Calculations on B2 cobalt aluminide in Pm-3m (shear strain of +1.5% between the [001] and [110] directions) with HSEsol yield a density of states N(E) averaged over approximately E_F ± 0.2 eV of 0.194 states/eV per atom, a ⟨v_F⟩ of 3.730 10⁵ m/s, an elastic strain energy of 1.367 meV/atom and a stress in shear of 2.692 GPa.
Calculations on 1T-palladium diselenide (shear strain of +0.75% between the [0001] and [1-100] directions) with HSE06 yield a density of states N(E) averaged over approximately E_F ± 0.2 eV of 0.293 states/eV per atom, a ⟨v_F⟩ of 4.922 10⁵ m/s, an elastic strain energy of 0.027 meV/atom and a stress in shear of 0.147 GPa.
Calculations on Nb3 Ta4 in P6/mmm ((0001)-plane biaxial strain: -3.6%) with PBEsol yield a density of states N(E) averaged over approximately E_F ± 0.2 eV of 0.805 states/eV per atom, an elastic strain energy of 58.19 meV/atom and a mean biaxial stress (tension positive) of -15.79 GPa.
With r²SCAN, we obtain for C15 ZrCo2 in Fd-3m (-0.8% uniaxial strain along [001]) a density of states N(E) averaged over approximately E_F ± 0.2 eV of 1.205 states/eV per atom, an unscreened plasma energy averaged over polarisation directions of 3.886 eV, a ħω_p,ab of 3.885 eV, a ħω_p,c of 3.889 eV, an orientationally averaged ρλ figure of merit of 8.448 10⁻¹⁶ Ω m² and a basal-plane ρλ of 8.438 10⁻¹⁶ Ω m².
With SCAN, we obtain for Bi1 Sb1 Tl2 in I-42d a density of states N(E) averaged over approximately E_F ± 0.2 eV of 0.184 states/eV per atom.
With HSE06, we obtain for MoP (molybdenum phosphide) in P63/mmc a density of states N(E) averaged over approximately E_F ± 0.2 eV of 0.317 states/eV per atom.
Calculations on Cl1 Mg1 O6 Tl1 in P312 with PBEsol yield a density of states N(E) averaged over approximately E_F ± 0.2 eV of 0.503 states/eV per atom, a G_H of 31.16 GPa, a polycrystalline Young's modulus (Hill) of 85.70 GPa, a stiffness matrix element C11 of 215.0 GPa, a stiffness matrix element C12 of 109.5 GPa and a stiffness matrix element C13 of 56.58 GPa.
With WC, we obtain for GaAuBi2 in R3m a density of states N(E) averaged over approximately E_F ± 0.2 eV of 0.533 states/eV per atom and a ⟨v_F⟩ of 5.885 10⁵ m/s.
Calculations on rutile-type ruthenium dioxide ((001)-plane biaxial strain: -0.75%) with mBEEF yield a density of states N(E) averaged over approximately E_F ± 0.2 eV of 0.472 states/eV per atom, an elastic strain energy of 1.807 meV/atom and a mean biaxial stress (tension positive) of -3.361 GPa.
With HSE06, we obtain for RuIr3 in I4/mmm a density of states N(E) averaged over approximately E_F ± 0.2 eV of 0.709 states/eV per atom and a ⟨v_F⟩ of 7.530 10⁵ m/s.
With AM05, we obtain for SrNiP in P-6m2 a density of states N(E) averaged over approximately E_F ± 0.2 eV of 0.615 states/eV per atom and a ⟨v_F⟩ of 4.393 10⁵ m/s.
With PBEsol+SOC, we obtain for F2 Fe2 O1 S2 Sr2 in I4/mmm a density of states N(E) averaged over approximately E_F ± 0.2 eV of 0.476 states/eV per atom, a largest atomic spin magnetic moment of 3.356 Bohr magnetons and a largest orbital moment magnitude on any atom of 0.052 Bohr magnetons. Experiment gives it an ordered moment of 3.3 μB (for Fe, give or take 0.1, taking the structure to be a non-collinear two-k one, at 12 to 20 K, by neutron diffraction, on a powder).
With r²SCAN, we obtain for In1 Ni2 in Fd-3m (in the unit cell of Cu2In) a density of states N(E) averaged over approximately E_F ± 0.2 eV of 1.162 states/eV per atom, a spin polarisation near the Fermi level of -56.93 % and a largest atomic spin magnetic moment of 0.325 Bohr magnetons.
With r2SCAN+SOC, we obtain for Hg4 S2 Se1 Te1 in C2/m a density of states N(E) averaged over approximately E_F ± 0.2 eV of 0.411 states/eV per atom.
Calculations on PdTe5 in P2/m with WC yield a density of states N(E) averaged over approximately E_F ± 0.2 eV of 0.438 states/eV per atom.
With r²SCAN, we obtain for O1 Zr4 in Pm-3m a density of states N(E) averaged over approximately E_F ± 0.2 eV of 0.674 states/eV per atom.
With OFR2, we obtain for sudovikovite (platinum diselenide) a density of states N(E) averaged over approximately E_F ± 0.2 eV of 0.172 states/eV per atom and a ⟨v_F⟩ of 3.386 10⁵ m/s.
Calculations on Au1 C2 P1 V4 in P-6m2 (in the unit cell of Ta4AuC2P) with HSE06 yield a density of states N(E) averaged over approximately E_F ± 0.2 eV of 0.460 states/eV per atom.
With LAK, we obtain for Ag2 Pt2 Zn1 in I4/mmm a density of states N(E) averaged over approximately E_F ± 0.2 eV of 0.276 states/eV per atom.
Calculations on Al2 Mo1 Pt3 in P4/mmm (in the unit cell of MoRh3Al2) with rSCAN yield a density of states N(E) averaged over approximately E_F ± 0.2 eV of 0.590 states/eV per atom.
With TPSS, we obtain for CoB (cobalt monoboride) in Cmcm a density of states N(E) averaged over approximately E_F ± 0.2 eV of 0.351 states/eV per atom and a ⟨v_F⟩ of 3.191 10⁵ m/s.
Calculations on Al2 Cu1 W1 in P4/mmm (in the unit cell of WPt2Cu) with LAK yield a density of states N(E) averaged over approximately E_F ± 0.2 eV of 0.528 states/eV per atom.
Calculations on Ag1 Ba1 Ge1 Zn2 in I4mm (in the unit cell of BaMg2AgGe) with MS2 yield a density of states N(E) averaged over approximately E_F ± 0.2 eV of 0.429 states/eV per atom.
With HSE03, we obtain for Al3 Gd1 Sn1 in I4mm (in the unit cell of GdGaAl3) a density of states N(E) averaged over approximately E_F ± 0.2 eV of 0.356 states/eV per atom, a spin polarisation near the Fermi level of 15.20 % and a largest atomic spin magnetic moment of 7.170 Bohr magnetons.
Calculations on Pd2 V1 in Immm with PBEsol yield a density of states N(E) averaged over approximately E_F ± 0.2 eV of 0.815 states/eV per atom, a ⟨v_F⟩ of 4.068 10⁵ m/s, an unscreened plasma energy averaged over polarisation directions of 5.472 eV and an orientationally averaged ρλ figure of merit of 7.564 10⁻¹⁶ Ω m².
Calculations on Cr3Si-type Nb3Sb (+2.4% (110) biaxial strain, out-of-plane dimension fixed) with HSE06 yield a density of states N(E) averaged over approximately E_F ± 0.2 eV of 0.302 states/eV per atom, an elastic strain energy of 26.90 meV/atom and a mean biaxial stress (tension positive) of 9.269 GPa.
Calculations on Ir3 Nb1 in Pm-3m ((001)-plane biaxial strain: +0.75%) with TASK yield a density of states N(E) averaged over approximately E_F ± 0.2 eV of 0.332 states/eV per atom and a ⟨v_F⟩ of 6.934 10⁵ m/s.
Calculations on S2 Sn1 Te2 Ti1 in P3m1 (in the unit cell of ZrSnS2Te2) with r2SCAN+D3(BJ) yield a density of states N(E) averaged over approximately E_F ± 0.2 eV of 0.176 states/eV per atom.
Calculations on TiZrGe in Pmm2 with WC yield a density of states N(E) averaged over approximately E_F ± 0.2 eV of 0.832 states/eV per atom.
Calculations on Mo3 Nb2 Ta4 in P-3m1 (in the unit cell of Nb2W4Mo3) with PBEsol yield a density of states N(E) averaged over approximately E_F ± 0.2 eV of 0.806 states/eV per atom.
Calculations on Cu2 Nb2 Sr1 in I4/mmm with LDA yield a density of states N(E) averaged over approximately E_F ± 0.2 eV of 1.000 states/eV per atom.
With LDA, we obtain for Ag1 Co2 Ga2 in P-3m1 a density of states N(E) averaged over approximately E_F ± 0.2 eV of 0.777 states/eV per atom and a largest atomic spin magnetic moment of 0.000 Bohr magnetons.